Calculated properties

Y₂CaS₄ [Pnma] / r2SCAN / cell volume per atom 23.8 Å^3/atom
Nb₃Tl₂S₆ [R32] / r2SCAN / cell volume per atom 21.9 Å^3/atom
CrB-type NiB / r2SCAN / cell volume per atom 7.9 Å^3/atom [expt.: volume 8.02 Å³/atom (diffraction)]
tetragonal rutile SnO₂ / r2SCAN+U / cell volume per atom 12.1 Å^3/atom [expt.: volume 11.92 Å³/atom (diffraction)]
HfLiON [I4₁md] / r2SCAN+rVV10 / cell volume per atom 10.9 Å^3/atom
Sn₂Pd₃Na [P6mm] / r2SCAN / cell volume per atom 20.4 Å^3/atom
BeZn₄S₅ [I-4m2] / r2SCAN+rVV10 / cell volume per atom 18.3 Å^3/atom
AlNb₃B₈ [P6/mmm] / r2SCAN / cell volume per atom 9.1 Å^3/atom
AlNb₄C₂ [P6₃/mmc] / r2SCAN / cell volume per atom 14.4 Å^3/atom
ordered In₁.₅Al₀.₅O₃ [R-3] / r2SCAN+rVV10 / cell volume per atom 11.7 Å^3/atom
SrCaC₂O₆ [Pmc2₁] / r2SCAN / cell volume per atom 12.3 Å^3/atom [expt.: volume 12.24 Å³/atom (diffraction)]
Ga₂LiNaSi₄O₁₂ [C2] / r2SCAN+rVV10 / cell volume per atom 10.2 Å^3/atom
GaNiSr₂ [Amm2] / r2SCAN / cell volume per atom 28.7 Å^3/atom
Ti₃Se₄ [P6₃/m] / r2SCAN / cell volume per atom 21.8 Å^3/atom
Y₂BaO₄ [Pnma] / r2SCAN+rVV10 / cell volume per atom 15.4 Å^3/atom
Pt₈Sr₈Te₉O₄₇ [P1], spin-paired calculation / r2SCANh / cell volume per atom 14.4 Å^3/atom